crystal; space group; case; functional; remark; calculated bandgap energy [eV]; observed
monoclinic W3Te2Se4; Cm, #8; -; HSE06; -; 1.27; -
rhombohedral Nb2SnO6; R3, #146; -; HSE06; -; 3.59; Nb2SnO6 (C2/c): band gap = 2.3 eV
Cs20Na2Cu8TiNb8MoTe40; C2; -; HSE06; -; 1.19; -
orthorhombic Ta2TlNaO7; Imma, #74; -; DD-RSH-CAM with spin-orbit coupling; -; 3.59; -
monoclinic Ta2Ba4S9; P2/c, #13; -; r2SCAN; -; 1.67; -
monoclinic ordered Hf0.5Ti2.5N2; C2/m, #12; -; r2SCAN; -; 0.00; -
triclinic W2SrO7; P-1, #2; -; HSE06; -; 0.61; -
hexagonal Zr2CO; P63mc, #186; -; r2SCAN; -; 0.00; -
Co2AlTe; I4/mmm; -; r2SCAN; -; 0.00; -
monoclinic Sc6Pa2C7; C2/m, #12; -; HSE06; -; 0.00; -
triclinic BiNiO5As; P-1, #2; -; HSE06; -; 4.47; -
cubic perovskite SrTaO3; Pm-3m; -; r2SCAN; -; 0.00; -
LiC32O4N2H33; P1; -; evGW0; -; 4.82; -
monoclinic W3TaNaO12; C2, #5; -; HSE06; -; 3.16; -
orthorhombic Mg11GdSi12O36; Pmm2, #25; -; r²SCAN0; -; 2.54; -
WMo3Te8; P63/mmc; -; HSE06; -; 1.22; -
monoclinic BeZnMg2Te4; Pc, #7; -; HSE06; -; 3.20; -
hexagonal ordered In0.75Ga0.25N; P63mc, #186; -; r2SCAN; -; 0.42; -
monoclinic PbSe2O5; C2/c, #15; -; HSE06; -; 3.79; -
Li2Al2W3TeO16; P1; -; DD-r²SCANH with spin-orbit coupling; -; 5.25; -
Be4MoN4; P63mc; start: r²SCAN; GW (G₀W₀@r²SCAN); -; 2.26; -
SnGe7; P63mc; -; HSE06; -; 0.11; SnGe7 (alloy, Fd-3m): band gap = 0.49 eV (film, 4 K, photoluminescence peak)
tetragonal AlCd2Ti3; P4mm, #99; -; r2SCAN; -; 0.00; -
trigonal Ta3HfIn3Ba5O18; P3m1, #156; -; G0W0 with spin-orbit coupling; -; 4.16; -
rhombohedral AlGeSe; R-3m, #166; -; HSE06; -; 1.36; -
tetragonal ZnLa2BaTeSe4; I4/mcm, #140; -; HSE06; -; 1.24; -
tetragonal AlAg2TlS4; I-4, #82; -; r²SCAN+rVV10; -; 0.88; -
ErY2CuO6; C2/m; -; HSE06; 4f levels left out; 2.28; -
CdSiN2; Pna21; -; r2SCAN; -; 2.00; -
PKU-5 (Al4B6O15); -; -; DD-RSH-CAM; -; 10.48; -
triclinic Al2Ga2CuLi3Ge8N16; P1, #1; -; HSE06; -; 2.75; -
monoclinic AgCO2; P21/c, #14; -; HSE06; -; 3.97; -